Crystal & Space group & System & experiment & Method & Remark & Result \\
\hline
PuOBr & P4/nmm & - & volume = 20.41 Å³/atom (diffraction) & r2SCAN+rVV10 & - & V/N 20.0 Å3/atom \\
Zn$_3$BeTe$_4$ & I$\bar{4}$2m & holes & - & r2SCAN + SOC & - & Seebeck coefficient S at T = 300 K and doping concentration 1e+18 cm⁻³ 450 μV K⁻¹; Seebeck coefficient S at T = 300 K and doping concentration 1e+19 cm⁻³ 259 μV K⁻¹; Seebeck coefficient S at T = 300 K and doping concentration 1e+20 cm⁻³ 99 μV K⁻¹; Seebeck coefficient S at T = 300 K and doping concentration 1e+21 cm⁻³ 29 μV K⁻¹ \\
MgZn$_2$S$_3$ & Cmc2$_1$ & - & - & r2SCAN & - & thermal expansion contribution to the band gap temperature coefficient at 300 K -0.09 meV/K; implicit (lattice dilation) part of the zero-point bandgap correction -28 meV; implicit (lattice dilation) shift of E$_g$ at 300 K from its static-lattice value -41 meV \\
CdAsP & I2$_1$2$_1$2$_1$ & electrons & - & r2SCAN + SOC & The undoped crystal's own electrons and holes change the coefficient by 10 μV/K or more up to 10¹⁸ per cm³ at 900 K, and the second set's often at heavier doping and lower temperature too. Those values hang on the gap, and on giving electrons and holes the same relaxation time. r2SCAN usually makes a gap too narrow. HSE06 gives these bands a gap of 1.16 eV & Seebeck coefficient S at T = 300 K and doping concentration 1e+18 cm⁻³ -376 μV K⁻¹; Seebeck coefficient S at T = 300 K and doping concentration 1e+19 cm⁻³ -190 μV K⁻¹; Seebeck coefficient S at T = 300 K and doping concentration 1e+20 cm⁻³ -71 μV K⁻¹ \\